Computed values

formula	symmetry	system	experiment	theory	remark	result
Mn2NbVO7	Cm	-	-	DFT-PBEsol	-	formation energy from the elements -2.14 eV atom⁻¹
LaLuO3	P21/m	(010) surface, 5.6 Å film	LaLuO3 (Pnma): optical gap = 5.6 eV (at an unstated temperature, on a single crystal)	HSE06@PBE	-	calculated energy gap 3.89 eV
MnP	-	(100) film, about 8 Å thick	-	DFT-PBE	-	workfunction 4.81 eV
theta-Al2O3	-	-	Al2O3 (phase not stated): formation enthalpy = -1676 kJ/mol (298.15 K)	DFT (LDA)	-	formation energy from the elements -3.38 eV atom⁻¹
B2 FeCo	#221	-	ordered moment = 3 μB (B2, for Fe, ordered alloy, approximate value, polarised neutron diffraction)	WC	-	maximum local spin moment 2.715 Bohr magnetons
(100)-oriented tetragonal HfO2 surface	-	9.0 Å thick film	bulk HfO2 (monoclinic, P21/c): band gap = 5.8 eV	revPBE	-	calculated energy gap 3.19 eV
ordered PdSi0.5Ge0.5	#4	-	-	PET-OMAD-S (machine-learned potential)	doubtful: it relaxed to a cell whose proportions differ from the given one's by over 8%	bulk modulus K 145 GPa
(110)-oriented NaCl-type SnSe surface	-	18.9 Å thick film	SnSe (Pnma): work function = 3.9 eV	HSE03	doubtful: the step to a band edge, which was taken from another method's bands, may not hold here	workfunction 4.29 eV
In3PSb2	P3m1	(11-20) surface, 4.5 Å film	-	DFT-PBE	-	conduction band minimum below the vacuum level 3.71 eV
(11-20)-oriented GeSiCSn surface	#156	7.5 Å thick film	-	DFT-PBE	-	conduction band minimum below the vacuum level 4.39 eV
PbBr2	Cmce	sheet, 2 layers	bulk PbBr2 (Pnma): band gap = 4.23 eV (from exciton spectrum)	DFT (LDA)	-	calculated lowest direct band-gap energy E_dir 2.593 eV
TaSiC2	#156	P_{C} defect (site 5 of 6), substitution level 1/18	-	DFT-PBEsol	-	electronic DOS in a window of about ±0.4 eV centered on the Fermi energy 0.333 states/eV per atom
GeBi2Te4	#160	nanosheet, thickness 1 layer	-	DFT-HSE06	doubtful	conduction band minimum below the vacuum level 4.86 eV
(110)-oriented CsCl-type RbCl surface	-	13.7 Å thick film	-	PBE+D3(BJ)	doubtful: it includes the strain energy of another functional's geometry	surface energy 0.30 J m⁻²
W3S5Se	Cm	sheet, 1 layer	-	r²SCAN+D3(BJ)	doubtful	valence band maximum below the vacuum level 5.65 eV
Mn4Si3Ge	R3	-	-	SevenNet-0 (machine-learned potential)	-	bulk modulus K 150 GPa
YAlO3	#74	Zr_{Y} defect, substitution level 1/8	-	DFT-PBEsol	-	net spin magnetization integrated over the cell 1 Bohr magnetons
Ga3P2Sb	#156	neutral Va_{P} defect (site 2 of 2), 24-atom supercell	-	PBE+D3	-	electronic DOS in a window of about ±0.4 eV centered on the Fermi energy 0.138 states/eV per atom
wurtzite ZnTe	P63mc	-	a = 4.31, c = 7.09 Å (hexagonal high-temperature form, high-temperature form, above 430 C); ZnTe (F-43m): density = 5.72 g/cm³	DFT-PBEsol	-	cell length a 4.279 Å; c-axis lattice parameter 7.043 Å; density 5.739 g/cm^3; average distance from each atom to its closest neighbor 2.626 Å; separation of the closest pair of atoms 2.626 Å
chalcopyrite AgAlTe2	-	-	-	WC	-	CBM effective mass 0.09 m₀
ScYO3	#8	-	-	r²SCAN+D3(BJ)	-	⟨ε_∞⟩ 4.046; zero-frequency electronic refractive index (directional average) 2.011
(010)-oriented ordered In0.8Al0.2As surface	#8	4.3 Å thick film	-	DFT-PBE	-	valence band maximum below the vacuum level 5.20 eV
(010)-oriented ordered CdS0.5Se0.5 surface	#26	21.9 Å thick film	-	Stillinger-Weber (force field)	-	surface energy 0.70 J m⁻²
WMoSe4	P-6m2	neutral Se vacancy (next to 3 Mo), 24-atom cell, from the pure elements	-	rev-vdW-DF2	-	E_f 3.04 eV